SevenNet-0 (machine-learned potential) run on TaW2Mo in P2/m, No. 10, -1% [010] uniaxial strain finished: E_strain = 0.834 meV/atom, σ (uniaxial, tension positive) = -1.660 GPa
DFT-r2SCAN run on In2GaP2Bi in P3m1, No. 156, -0.5% (0001) biaxial strain finished: a-axis lattice constant = 4.254 Å, lattice parameter c = 10.50 Å, density ρ = 5.755 g/cm^3, mean nearest-neighbour distance = 2.517 Å, shortest center-to-vertex distance in the In coordination polyhedron = 2.567 Å, longest In bond length in the first coordination shell = 2.907 Å
PBE+D3(BJ) run on InGa2N2As in I-4m2, No. 119 finished: average volume per atom = 16.5 A^3/atom
GFN1-xTB (tight binding) run on rutile TiO2 in P42/mnm, No. 136, +2% [100] uniaxial strain finished: average volume per atom = 9.3 A^3/atom; vs lab value: unstrained TiO2 (P42/mnm): volume = 10.41 Å³/atom (diffraction)
DFT-r2SCAN run on VNbO4 in I-4m2 finished: density of states within about 0.2 eV of the Fermi energy = 0.246 states/eV per atom, spin polarisation of the electronic states near the Fermi level = 82.20 %, maximum site-projected spin moment = 1.805 μB
DFT-PBE run on Ba3Hf2SnO9 in P4/mmm, No. 123 finished: E_form = -2.98 eV atom⁻¹
PBE+U run on Hg2Mn3VO8 in P-1, No. 2 finished: a-axis lattice constant = 6.280 Å, cell length b = 6.290 Å, lattice parameter c = 6.294 Å
PET-OMat-S (machine-learned potential) run on antiferrodistortive SrTiO3, +1% [001] uniaxial strain finished: average volume per atom = 12.3 A^3/atom; vs lab value: unstrained SrTiO3 (I4/mcm): volume = 11.84 Å³/atom (diffraction)
HSE06@PBE run on Sr2HgGa2O6 in R-3m, No. 166, fixed Ba2HgGa2O6 cell finished: computed Eg = 2.06 eV
DFT-PBE run on ordered Ni2Si0.25Ge0.75 in P-6m2, No. 187, under 8 GPa pressure finished: a-axis lattice constant = 3.954 Å, lattice parameter c = 9.980 Å, density ρ = 8.792 g/cm^3, mean nearest-neighbour distance = 2.346 Å, shortest center-to-vertex distance in the Ni coordination polyhedron = 2.283 Å, longest Ni bond length in the first coordination shell = 2.638 Å
MACE-MPA-0 (machine-learned potential) run on PtNiGeSi in Pmn21, No. 31 (remark: without LO-TO splitting) finished: top zone-centre optical mode = 403 cm⁻¹
BLYP run on CoNiB2 in Amm2, No. 38 finished: computed Eg = 0.00 eV
PET-OMAD-S (machine-learned potential) run on CuScTe2 in R-3m (remark: without LO-TO splitting) finished: top zone-centre optical mode = 222 cm⁻¹
DFT-PBE run on MoN in P63/mmc finished: density of states within about 0.2 eV of the Fermi energy = 0.399 states/eV per atom, energy relative to the P63mc phase = 11.37 meV/atom
PBE0@PBE run on Si2GeO6 in C222, No. 21, -1.6% (001) biaxial strain finished: computed Eg = 7.33 eV
PET-OMAD-S (machine-learned potential) run on ordered Sn0.5Ge0.5 in F-43m, No. 216 finished: average volume per atom = 28.5 A^3/atom